DFT-PBEsol gives tetragonal perovskite PbTiO3 (at 2.5 GPa) a computed Eg^dir of 1.879 eV.
SevenNet-l3i5+D3(BJ) (machine-learned potential) gives WMoS2Se2 (space group No. 6) (+4.5% uniaxial strain along [100]) a volume of 18.6 Å^3/atom.
DFT-PBE gives Cs2Rb2Cl3Br (space group No. 99) a second-order elastic constant C33 of 33.95 GPa and a second-order elastic constant C44 of 3.64 GPa.
LAK gives ordered Sn0.625Ge0.375 (space group No. 215) a density of states within about 0.2 eV of the Fermi energy of 0.011 states/eV per atom.
SevenNet-0 (machine-learned potential) gives juangodoyite (Na2CuC2O6) (space group P21/c) a volume of 12.2 Å^3/atom. In the lab, it shows a volume of 11.52 Å³/atom (120 K, diffraction).
rigid-ion Morse (force field) predicts that ordered Mg0.25Zn0.75O (space group No. 6) (+0.75% shear strain between [001] and [100]) has a ΔE vs. the undeformed cell of 0.086 meV/atom and a shear component of the stress tensor of 0.315 GPa.
DFT-PBEsol gives iron arsenide (Fe4As) (space group No. 221) a density of states within about 0.2 eV of the Fermi energy of 1.139 states/eV per atom, a spin polarisation in the vicinity of the Fermi level of -71.21 % and a maximum site-projected spin moment of 3.093 μ_B.
SevenNet-0+D3(BJ) (machine-learned potential) gives lead tin titanium oxide (Pb3SnTi2O9) (space group No. 65) a volume of 12.8 Å^3/atom.
PET-OMat-S (machine-learned potential) gives ordered W0.75Mo0.25O3 (space group No. 107) (+1.5% biaxial strain in the (100) plane, other dimensions held) a ΔE vs. the undeformed cell of 8.849 meV/atom and an average in-plane normal stress (+ tensile, − compressive) of 6.244 GPa.
DFT-PBEsol gives wurtzite BeO (space group No. 186) (-1% biaxial strain in the (0001) plane) a total (electronic + ionic) dielectric constant of 6.9. Experiment gives unstrained BeO (P63mc) a static permittivity of 6.8 (ceramic, at 1 MHz).
SevenNet-l3i5 (machine-learned potential) predicts that WMo (space group Cmmm) has a formation energy per atom of -0.04 eV atom⁻¹.
DFT-PBEsol gives hafnium zirconium aluminum carbide (Hf3Zr3Al6C10) (space group No. 156) a density of states within about 0.4 eV of the Fermi energy of 0.091 states/eV per atom.
PBE+D3(BJ) gives SbBa3 (space group No. 225) a density of states within about 0.2 eV of the Fermi energy of 1.526 states/eV per atom and an average electron speed at the Fermi level of 3.131 10⁵ m/s.
PET-OMat-S (machine-learned potential) predicts that Pt3Fe3Co2 intermetallic (space group No. 115) has a lowest ω_opt(Γ) (< 0 if imaginary) of 80.19 cm⁻¹.
PBE0@PBE gives InGa3TeSe3 (space group No. 156) (-2.4% biaxial strain in the (0001) plane, other dimensions held) a computed Eg^dir of 2.148 eV.
DFT-PBE predicts that yttrium chloride (Y2Cl3) (space group No. 12) (+1.2% biaxial strain in the (001) plane) has a ΔE vs. the undeformed cell of 0.294 meV/atom and an average in-plane normal stress (+ tensile, − compressive) of 0.512 GPa.
DFT-PBEsol predicts that lithium hydride (LiH) (space group No. 225) has an ε∞ (isotropic average) of 4.716. Measurements on it find an electronic permittivity of 3.6 (table mostly at 300 K).
rVV10 gives NbWTa2S3Te3Se2 (space group No. 156) (-3% biaxial strain in the (0001) plane, other dimensions held) a density of states within about 0.4 eV of the Fermi energy of 0.691 states/eV per atom and an average in-plane normal stress (+ tensile, − compressive) of -5.490 GPa.
DFT-PBEsol predicts that Cd4HgS5 (space group Imm2) (+1% biaxial strain in the (001) plane) has an electron band mass of 0.08 m₀.
PET-OMat-S (machine-learned potential) gives Ag2CuSn intermetallic (space group No. 11) (+1% uniaxial strain along [001]) a volume of 17.9 Å^3/atom.
DFT-PBE predicts that Ca2Mg4AsBi3 (space group No. 8) (-2.4% uniaxial strain along [001]) has a volume of 28.6 Å^3/atom.
BLYP predicts that barium lead zirconium oxide (Ba2PbZr3O9) (space group No. 123) (at 5 GPa) has a computed energy gap of 3.48 eV.
DFT-PBE gives GeZrO4 (space group P21/m) a volume of 12.0 Å^3/atom. Measurements on GeZrO4 (I41/a) find a volume of 10.41 Å³/atom (diffraction).
DFT-PBEsol predicts that rubidium zinc arsenide (RbZn4As3) (space group No. 123) (-0.8% uniaxial strain along [110]) has a ΔE vs. the undeformed cell of 0.204 meV/atom and a uniaxial normal stress (compression negative) of -0.317 GPa.